Calculated properties

r2SCAN+rVV10 predicts that manganese(II) orthosilicate olivine has a K0 of 134 GPa. In the lab, it shows a bulk modulus of 129.8 GPa (single crystal, 295 K, Brillouin spectroscopy).
PBE gives bromellite (beryllia) a K0 of 209 GPa. Experimentally, it has a bulk modulus of 228 GPa.
revPBE gives alpha-iron a K0 of 180 GPa. Measurements on it find a bulk modulus of 170 GPa (α).
HSE06+D3 gives fluorite thoria a K0 of 213 GPa. In experiments on it, the bulk modulus is 193 GPa (single crystal, 298 K, from ultrasonic single-crystal constants).
PET-OMat, Reuss's bound at 300 K, on a structure that the potential relaxed and DFT didn't predicts that B3 beryllium telluride has a K0 of 53 GPa. When it is measured, the bulk modulus is 66.8 GPa.
r2SCAN+D4 gives AlO(OH) (aluminium oxyhydroxide) in #31 a K0 of 179 GPa. In experiments on it, the bulk modulus is 152 GPa (powder, static compression).
r2SCAN+D4 predicts that pyrochlore Y2Ti2O7 in Fd-3m has a K0 of 206 GPa. As measured, it has a bulk modulus of 204 GPa (high-pressure X-ray diffraction).
PBEsol gives C15 ZrMo2 in Fd-3m a K0 of 202 GPa. When it is measured, the bulk modulus is 200.4 GPa (longitudinal and transverse sound velocities).
revPBE+D3 gives tetragonal Pb2CsBr5 a K0 of 15 GPa. Experimentally, it has a bulk modulus of 11.5 GPa (tetragonal layered, high-pressure diffraction).
revTPSS gives Ta4AlC3 in P63/mmc a K0 of 252 GPa. Measurements on it find a bulk modulus of 261 GPa (high-pressure X-ray diffraction).
revPBE predicts that AgYbGe in #189 has a K0 of 60 GPa.
optB88-vdW, Reuss's bound, as under hydrostatic pressure gives rhombohedral antimony(III) telluride in #166 a K0 of 25 GPa. When it is measured, the bulk modulus is 44.8 GPa (single crystal).